Calculated properties

## Al5BiP3Sb (space group R3m, rhombohedral), +3.6% [1-100]/[0001] shear strain
r2SCAN results
mean distance to the nearest neighbour: 2.453 Å
shortest distance from Bi to its first shell of neighbours: 2.621 Å
longest distance from Bi to its first shell of neighbours: 2.726 Å

## CuMg2O4Zn (space group Pmm2, orthorhombic)
rVV10 results
density of states within about 0.2 eV of the Fermi level: 0.101 states/eV per atom

## ordered CdBr1.5Cl1.5 (space group C2, monoclinic), pressure: 1.5 GPa
vdW-DF-cx results
theoretical smallest direct gap: 2.456 eV

## YSc3In2N6 (space group P3m1), +4.5% biaxial strain in the (10-10) plane
PBEsol results
remark: without LO-TO splitting
highest zone-center phonon: 582 cm⁻¹

## C2GeInSc4 (space group P-6m2, hexagonal)
r²SCAN+SOC results
formation energy: -0.76 eV per atom

## Br5GaRb4 (space group I4, tetragonal)
PBEsol results
volume: 38.0 Å³ per atom

## FeGaInMn (space group Pmmm, orthorhombic)
r²SCAN+SOC results
density of states within about 0.2 eV of the Fermi level: 0.370 states/eV per atom
largest spin moment on one atom: 3.608 μB
largest orbital moment on one atom, in size: 0.047 μB

## pyrite-type GeN2 (space group Pa-3, cubic)
PET-OMAD-S (machine-learned potential) results
bulk modulus: 232 GPa
lab value: bulk modulus 284 GPa

## GaLa2Y (space group P4/mmm, tetragonal), with the lattice vectors of La2YSn
r2SCAN results
mean Fermi velocity: 3.005 10⁵ m/s
Drude plasma energy (mean over directions): 3.176 eV
Drude plasma energy (in the basal plane): 3.264 eV
Drude plasma energy (along c): 2.994 eV
resistivity times mean free path, ρλ (mean over directions): 18.47 10⁻¹⁶ Ω m²
resistivity times mean free path, ρλ (in the basal plane): 18.11 10⁻¹⁶ Ω m²

## fluorite-type CoSi2 (space group Fm-3m)
r2SCAN results
phonon-limited resistivity at 300 K: 8.9 μΩ cm
lab value: resistivity 15 μΩ cm (single crystal, 298 K, high residual resistivity from defects)

## Cd2ClI5Mn (space group Cm, monoclinic), under uniaxial strain of +1.5% in the [100] direction
LDA results
volume: 30.1 Å³ per atom

## Mg8SSeTe6 (space group Pm, monoclinic)
r2SCAN results
lowest optical phonon at the zone centre (negative if imaginary): 43.41 cm⁻¹

## BeSe4Zn3 (space group R3m, rhombohedral)
CAM-B3LYP+SOC results
theoretical band gap: 5.19 eV

## CdSeTeZn (space group P3m1, trigonal), (0001)-plane biaxial strain: -4.5%
PBEsol results
energy relative to the unstrained cell: 32.90 meV/atom
mean in-plane stress, positive in tension: -4.367 GPa

## Ir2O8TaV (space group Immm, orthorhombic), (001)-plane biaxial strain: +0.5%
HSE06 results
theoretical band gap: 0.00 eV

## CsCl-type AlCo, +1.2% [110]/[001] shear strain
HISS results
remark: without LO-TO splitting
highest zone-center phonon: 362 cm⁻¹

## Br5ClHg4I2 (space group Fmm2, orthorhombic)
rVV10 results
formation energy: -0.63 eV per atom

## C3NbTiW (space group P3m1, trigonal)
r2SCAN results
density: 9.448 g/cm³
mean distance to the nearest neighbour: 2.185 Å
lattice constant a: 3.102 Å
lattice constant c: 7.608 Å
mean distance from the Nb site to its 6 nearest neighbours: 2.223 Å

## Al4Ga4Se7Te (space group P3m1, trigonal), under uniaxial strain of +2% in the [11-20] direction
r²SCAN+D3(BJ) results
lowest optical phonon at the zone centre (negative if imaginary): 12.31 cm⁻¹

## Ba3Se5Si (space group I4/mcm, tetragonal)
MACE-MPA-0 (machine-learned potential) results
elastic constant C44: 23.78 GPa
Poisson's ratio (Hill average): 0.301
longitudinal speed of sound in a polycrystal: 3.362 km/s
transverse speed of sound in a polycrystal: 1.794 km/s
elastic Debye temperature: 190.0 K

## AgZn2Zr (space group P4/mmm, tetragonal)
PBEsol results
resistivity times mean free path, ρλ (in the basal plane): 12.75 10⁻¹⁶ Ω m²
resistivity times mean free path, ρλ (along c): 8.291 10⁻¹⁶ Ω m²
Poisson's ratio (Hill average): 0.355
longitudinal speed of sound in a polycrystal: 4.397 km/s
transverse speed of sound in a polycrystal: 2.083 km/s
elastic Debye temperature: 271.6 K

## Nb2O6Pb (space group C2/m, monoclinic), (001)-plane biaxial strain: -1.5%
MACE-MPA-0 (machine-learned potential) results
remark: without LO-TO splitting
highest zone-center phonon: 794 cm⁻¹

## CuSi (space group Immm, orthorhombic), pressure: 5 GPa
r2SCAN results
remark: without LO-TO splitting
highest zone-center phonon: 451 cm⁻¹

## OTa (space group P4/nmm, tetragonal), with the lattice vectors of VO
HSE06 results
lowest optical phonon at the zone centre (negative if imaginary): 178.9 cm⁻¹